Simulation summary

We ran HSE06 with spin-orbit coupling on Al1 Li1 Se2 (Pna21) and found that its HSE06 spin splitting at the conduction band minimum is 0.000 meV, its Eg (HSE06+SOC) is 4.11 eV, its single-axis spin fraction at the valence band edge in HSE06 is 100 %, its HSE06 spin splitting at the valence band maximum is 2 meV, its HSE06 conduction-band-edge Rashba constant is 0.01 eV Å and its Rashba spin-orbit coupling parameter at the top of the valence band in HSE06 is 0.14 eV Å. As measured, Al1 Li1 Se2 (Pna21) has a band gap of 3.6 eV (powder, optical band gap).

When Bi2 I5 La1 Te2 (P21/m) is calculated with HSE06 with spin-orbit coupling, the HSE06 spin splitting at the conduction band minimum is 0.000 meV, the Eg (HSE06+SOC) is 0.05 eV, the HSE06 spin splitting at the valence band maximum is 0.000 meV, the HSE06 linear spin-splitting constant α_CBM is 0.00 eV Å, the Rashba spin-orbit coupling parameter at the top of the valence band in HSE06 is 0.00 eV Å and the HSE06 lowest direct band gap minus fundamental band gap, both including spin–orbit coupling is 0.00 eV.

We ran HSE06 with spin-orbit coupling on Ag1 As2 Bi1 S6 (P312) and found that its HSE06 spin splitting at the conduction band minimum is 482 meV, its Eg (HSE06+SOC) is 1.96 eV, its HSE06 spin splitting at the valence band maximum is 12 meV, its HSE06 lowest direct band gap minus fundamental band gap, both including spin–orbit coupling is 0.18 eV and its valence-band-edge valley splitting calculated with HSE06 is 12 meV.

When Ba1 Ir2 P2 (P3121) is calculated with HSE06 with spin-orbit coupling, the HSE06 spin splitting at the conduction band minimum is 143 meV, the Eg (HSE06+SOC) is 0.35 eV, the HSE06 spin splitting at the valence band maximum is 83 meV, the HSE06 lowest direct band gap minus fundamental band gap, both including spin–orbit coupling is 0.10 eV and the valence-band-edge valley splitting calculated with HSE06 is 83 meV.

When As1 K1 Se2 (Ama2) is calculated with HSE06 with spin-orbit coupling, the HSE06 spin splitting at the conduction band minimum is 42 meV, the Eg (HSE06+SOC) is 2.52 eV, the HSE06 spin splitting at the valence band maximum is 125 meV, the HSE06 lowest direct band gap minus fundamental band gap, both including spin–orbit coupling is 0.06 eV and the valence-band-edge valley splitting calculated with HSE06 is 125 meV.